Simulation summary

At the GGA-PBEsol level, a sheet of CdSn5O6 (remark: doubtful) shows an electron affinity of 3.28 eV. At the HSE06@PBE level, HfZrSi2O8 (I-4m2) (uniaxial strain ε = +1% along [001]) shows a computed smallest direct gap of 7.193 eV. At the r²SCAN level, lithium bismuthate (R-3c) shows a mean electron effective mass of 0.56 m_e. At the SevenNet-l3i5 (machine-learned potential) level, Fe2Co4InAl (R-3m) (biaxially strained by +3.6% in the (0001) plane) shows a volume of 13.1 Å³/atom. At the PET-OMat-S (machine-learned potential) level, Sn2Si4C5Ge (P3m1) shows a volume of 14.0 Å³/atom. At the GGA-PBEsol level, Hf2ZrV2O10 (R3m) shows a computed band gap of 0.00 eV. According to GGA-PBEsol, MgZn4O5 (I-4m2) has a hole mass (harmonic mean over directions) of 0.600 m_e. At the PBE+U level, Gd3Co6Ge2 (Im-3m) shows a lattice constant a of 8.875 Å. According to GGA-PBE, MnCoSn4 (I422) ((110) in-plane biaxial strain of +2.25%, no out-of-plane cell relaxation) (remark: doubtful) has a net magnetic moment of 0.00 μB/atom. At the GGA-PBE level, BaSrRu2O6 (P4/mmm) shows a volume of 12.8 Å³/atom. At the GGA-PBEsol level, KLiTaNbO6 (R3) shows a lattice constant a of 5.557 Å, a lattice constant c of 13.94 Å, a density of 5.556 g/cm³ and a mean distance to the nearest neighbour of 1.993 Å. At the GGA-PBEsol level, Cs2CuLaCl6 (Fm-3m) (at a pressure of 2 GPa) shows a volume of 27.3 Å³/atom. According to PET-MAD-S 1.6 (machine-learned potential), In2GaPAs2 (Imm2) has a formation energy of -0.38 eV/atom. According to CHGNet 0.3.0 (machine-learned potential), Sr2MnO4 (I4/mmm) (biaxially strained by +0.8% in the (001) plane) has a volume of 13.6 Å³/atom. When unstrained Sr2MnO4 (I4/mmm) is measured, the volume is 12.80 Å³/atom (diffraction). According to GGA-PBEsol, La2MnHfO6 (P4/mmm) has a volume of 12.6 Å³/atom. At the SCAN level, In2GaAlO6 (P-6m2) (uniaxial strain ε = +1.6% along [0001]) (remark: doubtful) shows a hole mass (harmonic mean over directions) of 2.140 m_e.